DFT results

[PBE0@PBE] (001)-oriented LiBeAs surface (#129), thickness t = 12.1 Å: EA = 1.42 eV
[LDA] (101)-oriented tetragonal ZrO₂ surface, thickness t = 11.8 Å: EA = 3.56 eV [observed: ZrO2 (phase not stated): electron affinity 2.5 eV]
[RPBE+D3] BiSbTe3 (R3m), sheet, 3 layers (remark: doubtful): EA = 4.21 eV
[PBEsol] (110)-oriented ordered PbS₀.₅Se₀.₅ surface (#99), thickness t = 18.4 Å: EA = 3.67 eV
[PBEsol] (0001)-oriented LuF₃ surface (#165), thickness t = 3.4 Å: EA = 2.49 eV
[HSE06@PBE] (010)-oriented In₃AlGa₂P₃As₃ surface (#8), thickness t = 18.3 Å: EA = 3.78 eV
[PBE+D3(BJ)] Sb2Se2Te (R3m), sheet, 2 layers (remark: doubtful): EA = 4.20 eV
[HSE06] (001)-oriented SnS₂ surface (#227), thickness t = 10.3 Å: EA = 4.81 eV [observed: SnS2 (2H polytype, hexagonal layered, P-3m1): electron affinity 4.16 eV (single crystal, (001) face, 300 K, IPES and XPS secondary electron cut-off)]
[WC] rutile (TiO₂), (001) surface plane, thickness t = 4.5 Å: EA = 4.04 eV [observed: TiO2 (rutile, P42/mnm): electron affinity 4 eV (single crystal, derived from Au barrier height, assuming effective mass 9 m0, Au Schottky barrier)]
[HSE06@PBE] (110)-oriented Sr₂InPO₆ surface (#225), thickness t = 8.2 Å: EA = 4.68 eV
[HSE06] WSeTe, neutral Se_Te in a sheet, 36 atoms/cell (remark: doubtful): EA = 3.27 eV
[PBE] (112̄0)-oriented Ga₂AlSb₃ surface (#156), thickness t = 4.4 Å: EA = 3.84 eV
[PBE+D3(BJ)] (100)-oriented SnGeSiN₄ surface (#11), thickness t = 14.2 Å: EA = 4.70 eV
[PBE] RuTe2 (Pa-3), (001) surface, 12.9 Å film: EA = 4.50 eV
[r²SCAN] GeSb₂Se₂Te₂ (#160), two-dimensional crystal, 1-layer (remark: doubtful): EA = 4.50 eV
[LDA] Si₃H, two-dimensional crystal: EA = 3.99 eV
[LDA] (010)-oriented ordered CdSe₀.₄Te₀.₆ surface (#8), thickness t = 6.9 Å: EA = 4.20 eV
[HSE06@PBE] (101̄0)-oriented wurtzite GeC surface, H-passivated thin film, t = 14.0 Å: EA = 1.42 eV
[r²SCAN] stishovite (SiO₂), (001) surface plane, thickness t = 6.7 Å: EA = 3.95 eV [observed: SiO2 (amorphous): electron affinity 0.9 eV (298 K)]
[HSEsol] CaCl2 (Fm-3m), (110) surface, 7.0 Å film: EA = 1.43 eV
[PBE] RbKCl2 (P4/mmm), (110) surface, 19.7 Å film: EA = 1.29 eV
[rev-vdW-DF2] NbS2Cl2 (C2/m), sheet, 2 layers: EA = 4.29 eV
[PBEsol] (112̄0)-oriented 4H-ZnS surface (#186), thickness t = 9.5 Å: EA = 3.58 eV [observed: ZnS (zincblende, F-43m): electron affinity 3.9 eV]
[PBEsol] NaAlGe (P4/nmm), (100) surface, 4.2 Å film: EA = 3.08 eV
[r2SCAN+rVV10] WS₂ (#194), two-dimensional crystal, 3L: EA = 4.07 eV [observed: WS2 (R3m): electron affinity 3.62 eV (film, 1 layer, inverse photoemission with UPS)]
[HSE06@PBE] Cd3SSeTe (Imm2), (010) surface, 8.8 Å film: EA = 4.07 eV
[PBE] ZrNBr, P_N in a sheet, 1 out of 8 (remark: doubtful): EA = 4.70 eV
[PBE] monoclinic HfO2 (P21/c), (001) surface, 7.9 Å film: EA = 2.88 eV [observed: HfO2 (phase not stated): electron affinity 2.7 eV]
[PBE] MgZnO2 (P3m1), (11-20) surface, 8.2 Å film: EA = 3.67 eV
[PBE+D3(BJ)] hexagonal GaS, two-dimensional crystal, 4L: EA = 4.00 eV
[PBE] (110)-oriented zinc blende Si₀.₅Ge₀.₅ surface, H-passivated thin film, t = 7.9 Å: EA = 3.35 eV
[PBEsol] (101̄0)-oriented Cu₂InGaO₄ surface (#164), thickness t = 10.9 Å: EA = 4.68 eV